Computed values

According to PBEsol, triclinic Cd2SnPbGe2P2As2 (space group P1, No. 1) (under biaxial strain of -1.6% in the (100) plane) has a lowest optical phonon at the zone centre (negative if imaginary) of 26.88 cm⁻¹.

According to MACE-MPA-0 (machine-learned potential), orthorhombic ordered Ta1.5Nb0.5Mn (space group Fmm2, No. 42) has a shear modulus (Hill average) of 55.31 GPa, a Young's modulus (Hill average) of 154.0 GPa, a highest zone-centre vibration of the computed cell of 249.2 cm⁻¹, an energy of mixing from Nb2Mn and Ta2Mn in the I4/mcm structure of 1.730 meV/atom, a Poisson's ratio (Hill average) of 0.392 and a longitudinal speed of sound in a polycrystal of 4.924 km/s.

At the HISS level, monoclinic CSi3 (space group Cm, No. 8) shows a volume of 14.3 Å³ per atom.

According to HSE03, Ga4NP2As (space group Pmm2) has a volume of 18.4 Å³ per atom.

At the PBEsol level, orthorhombic TaRhAl (space group Imma, No. 74) shows an energy of formation of -0.56 eV per atom.

At the vdW-DF3-opt2 level, GaAl6P7 (space group R3m) shows a hole mass (harmonic mean over directions) of 0.368 m_e.

At the HSE06 level, tetragonal LaAgZnGa2 (space group I-4m2, No. 119) (remark: without LO-TO splitting) shows a top optical phonon of 223 cm⁻¹.

At the M06 level, Ga2AlN3 (space group Imm2) (+2% biaxial strain in the (001) plane) shows a calculated band gap of 4.24 eV. When Ga2AlN3 (alloy, P63mc) is measured, the band gap is 4.09 eV (film, photoluminescence peak).

At the optB86b-vdW level, CdHg2Te3 (space group Cmc21) (remark: doubtful: it includes the strain energy of another functional's geometry) shows an energy of mixing from CdTe and HgTe in the P63mc structure of 3.519 meV/atom.

At the PBEsol on HSE06 bands with spin–orbit coupling level, tetragonal ordered MgS0.5Se0.5 (space group P-4m2, No. 115) (remark: doubtful) shows a hole mobility at 300 K (in the basal plane) of 17.20 cm²/(V s), a hole mobility at 300 K (along c) of 9.099 cm²/(V s), a hole mobility at 300 K (along the stress) of 9.099 cm²/(V s) and a hole mobility at 300 K (across the stress, on average) of 17.20 cm²/(V s).

According to r²SCAN, L12 Fe3Ga (space group Pm-3m) has a volume of 12.1 Å³ per atom. When it is measured, the volume is 12.67 Å³/atom (diffraction).

According to SCAN, rhombohedral Co3IrSb4Te4 (space group R3, No. 146) (remark: doubtful: it includes the strain energy of another functional's geometry) has an energy of mixing from IrSbTe and CoSbTe in the P213 structure of 5.812 meV/atom.

At the HSE06 level, orthorhombic ordered In0.25Ga0.75As (space group Pmm2, No. 25) shows a calculated band gap of 0.88 eV. Measurements on In0.25Ga0.75As (alloy, F-43m) find a band gap of 1.18 eV (film, strained on GaAs, optical measurement).

At the HSEsol level, tetragonal BeZn2CdSe4 (space group P-42m, No. 111) shows a calculated smallest direct gap of 2.328 eV.

According to r2SCAN+D3(BJ)-ATM, tetragonal SrAg2GaSi (space group I4mm, No. 107) has a density of states within about 0.2 eV of the Fermi level of 0.351 states/eV per atom, a Drude plasma energy (mean over directions) of 5.517 eV, a Drude plasma energy (in the basal plane) of 4.790 eV, a Drude plasma energy (along c) of 6.739 eV, a resistivity times mean free path, ρλ (mean over directions) of 14.35 10⁻¹⁶ Ω m² and a resistivity times mean free path, ρλ (in the basal plane) of 17.29 10⁻¹⁶ Ω m².

According to DD-r2SCANH, CdZn3Se2Te2 (space group Pm) (-3.6% biaxial strain in the (010) plane, other dimensions held) has a calculated smallest direct gap of 1.943 eV.

According to PBEsol, rhombohedral CsNa2BiBr6 (space group R3, No. 146) (under biaxial strain of -1.2% in the (0001) plane) has a volume of 34.3 Å³ per atom.

According to HSE06, tetragonal BaCuAlSi2 (space group I-4m2, No. 119) (uniaxial [001] strain of +1.6%) has a lowest optical phonon at the zone centre (negative if imaginary) of -26.91 cm⁻¹.

According to LDA, monoclinic V4C3 (space group C2/m, No. 12) has a density of states within about 0.2 eV of the Fermi level of 0.580 states/eV per atom.

According to PET-OMAD-S (machine-learned potential), Ta2W (space group I4/mmm) has a bulk modulus of 203 GPa.

According to r²SCAN, Cr3Al (space group Fm-3m) (remark: doubtful) has a volume of 13.5 Å³ per atom.

At the r2SCAN50 level, orthorhombic MgMn2Hg2Te5 (space group Imm2, No. 44) (at the lattice parameters of MgCd2Hg2Te5) shows a largest spin moment on one atom of 4.796 μB.

According to r2SCAN+rVV10, orthorhombic Sn2Se (space group Cmcm, No. 63) (under 2 GPa pressure) has a volume of 30.4 Å³ per atom.

According to SOGGA, tetragonal Ca2Se3 (space group I41md, No. 109) (remark: without LO-TO splitting) has a top optical phonon of 234 cm⁻¹.